Calculated properties

| Formula | Symmetry | System | Method | Remark | Calculated energy gap [eV] | expt. |
|---|---|---|---|---|---|---|
| 2H-CSi | P63mc, no. 186 | - | HSEsol | - | 3.1 | band gap 3.33 eV (2H, indirect) |
| vacancy-ordered double perovskite Cl6Rb2Ti (111) | Fm-3m, no. 225 | 17.7 Å film | HSEsol | - | 3.5 | - |
| CrMgO4 (110) | I41/amd, no. 141 | 9.4 Å film | AM05 | doubtful | 1.9 | - |
| ordered Zn0.5Cd0.5Se | P-4m2, no. 115 | - | DFT-HSE06 | - | 1.6 | Zn0.5Cd0.5Se (alloy, F-43m): band gap 2.1 eV (experimental value quoted from Adachi's 2009 compilation) |
| zincblende GaSb | - | - | LAK | - | 0.7 | band gap 0.72 eV (zinc blende, 300 K, optical absorption) |
| ordered Na1.5Li1.5Sb (11-20) | P3m1, no. 156 | 7.6 Å film | HSE06@PBE | - | 1.2 | - |
| vacancy-ordered double perovskite Cs2I6Sn (111) | - | 7.0 Å film | PBE0@PBE | - | 2.2 | - |
| HfTeS | - | sheet | DFT-HSE06 | doubtful: the step to a band edge, which was taken from another method's bands, may not hold here | 0.0 | - |
| CdCl2 | P-4m2, no. 115 | two-dimensional crystal, 4 layers | HSE06@PBE | - | 4.4 | bulk CdCl2 (R-3m): band gap 6.4 eV (single crystal, near-normal-incidence reflectance) |
| CSi2 (010) | C2221, no. 20 | 7.3 Å film | DFT-PBEsol | - | 0.0 | - |
| Co3GeNiSi | Pm, no. 6 | - | SCAN | - | 0.0 | - |
| PbSnTe2 | - | (110)-oriented film, about 10 Å thick ({100} on the underlying cubic axes), with Cd for the outermost Sn | WC | - | 0.0 | - |
| GaPSe4 | I-4 | - | HSE06@PBE | - | 2.4 | - |
| WSeTe | P63mc | - | HSE03 | - | 1.1 | - |
| Ge4TeSe3 | R3m | - | PBEsol0 | - | 1.4 | - |
| ordered YSc2In0.5Ga0.5N4 | Fmm2, no. 42 | - | DFT-PBE | - | 0.7 | - |
| O2Sn | - | (100)-oriented film, about 7 Å thick | PBE0@PBE | - | 3.6 | - |
| orthorhombic tridymite (O2Si) | C2221, no. 20 | - | DFT-HSE06 | - | 7.3 | O2Si (amorphous): band gap 8.8 eV (photoconductivity threshold taken as the gap) |
| zincblende GaP (110) | F-43m, no. 216 | 3.9 Å film | PBE+D3(BJ) | - | 1.9 | GaP (F-43m): band gap 2.25 eV (p-type) |
| Ge2Si | P3m1, no. 156 | - | HSE06@PBE | - | 1.1 | - |
| Ge2W (001) | I4/mmm, no. 139 | 4.1 Å film | WC | - | 0.0 | - |
| antifluorite K2S (111) | - | 4.2 Å film | HSE06@PBE | - | 2.8 | - |
| HfN2W (11-20) | P-6m2, no. 187 | 5.8 Å film | DFT-r2SCAN | - | 0.0 | - |
| Al2Cu3InO6 | C2/m, no. 12 | - | DFT-HSE06 | - | 2.8 | - |